Task: estimate the SevenNet-l3i5 (machine-learned potential) result for ordered Hf0.25Zr0.75O2 in No. 25 ((010) biaxial strain, ε = +1%).
Answer: V/N 11.8 Å³/atom

Q: What does MACE-MPA-0 (machine-learned potential) give for AlPt2O4 in No. 227?
A: The V/N is 12.2 Å³/atom.

Q: What does GFN1-xTB (tight binding) give for Pt3SnSSe7 in No. 156 ((0001) biaxial strain, ε = +1.6%)?
A: The V/N is 18.8 Å³/atom.

Task: estimate the PBEsol result for Al2InP3 in No. 156.
Answer: V/N 22.0 Å³/atom

Q: What does r²SCAN give for rock-salt NbC in No. 225?
A: The V/N is 11.3 Å³/atom.
Experiment gives NbC (Fm-3m) a volume of 11.16 Å³/atom (diffraction).

Task: estimate the rigid-ion Morse (force field) result for Zn6MgO7 in No. 160.
Answer: V/N 11.7 Å³/atom

Q: What does MACE-MPA-0 (machine-learned potential) give for Nb2O5 in No. 59?
A: The V/N is 14.7 Å³/atom.
In experiments on Nb2O5 (C2/c), the volume is 11.91 Å³/atom (diffraction).

Task: estimate the PET-OMAD-S (machine-learned potential) result for PbMgSSe in No. 156.
Answer: V/N 30.2 Å³/atom

Task: estimate the PET-OMat-S (machine-learned potential) result for Al6PNAs4 in Pmm2.
Answer: V/N 20.4 Å³/atom

Task: estimate the optB88-vdW result for NbP in No. 109.
Answer: V/N 16.3 Å³/atom

Q: What does PBE give for SnHf3O8 in No. 115?
A: The V/N is 11.6 Å³/atom.

Task: estimate the PET-MAD-S 1.6 (machine-learned potential) result for HfP2S6 in No. 43 ((001) biaxial strain, ε = -0.5%).
Answer: V/N 27.3 Å³/atom

Task: estimate the MACE-MPA-0 (machine-learned potential) result for ZrGe3O8 in No. 65.
Answer: V/N 10.6 Å³/atom

Task: estimate the PBEsol result for AlBN2 in No. 26 (uniaxial strain ∥ [100]: +2%).
Answer: V/N 8.2 Å³/atom

Task: estimate the PET-MAD-S 1.6+D3(BJ) (machine-learned potential) result for CuK5S3 in No. 189.
Answer: V/N 30.7 Å³/atom

Task: estimate the MACE-MPA-0 (machine-learned potential) result for MnP-type NiSi in Pnma.
Answer: V/N 12.1 Å³/atom
In the lab, it shows a volume of 12.10 Å³/atom (diffraction).

Q: What does PBE give for ordered Mg0.75Zn0.25O in No. 221 (uniaxial strain ∥ [110]: +0.5%)?
A: The V/N is 9.8 Å³/atom.

Q: What does PBE give for ZrSiCSn in P3m1?
A: The V/N is 19.3 Å³/atom.

Q: What does PBE give for NbMo in Cmmm?
A: The V/N is 16.8 Å³/atom.

Task: estimate the PBE result for ZnGaScO4 in No. 160.
Answer: V/N 11.6 Å³/atom

Task: estimate the MACE-MPA-0 (machine-learned potential) result for CsRbOs4O12 in I-4m2 (remark: doubtful).
Answer: V/N 15.0 Å³/atom

Q: What does LDA give for Ta3V2N5 in Amm2?
A: The V/N is 9.6 Å³/atom.

Q: What does PBE give for MoNi6Si6 in No. 191?
A: The V/N is 11.9 Å³/atom.

Q: What does SevenNet-l3i5 (machine-learned potential) give for Zn2MgO3 in No. 44?
A: The V/N is 12.3 Å³/atom.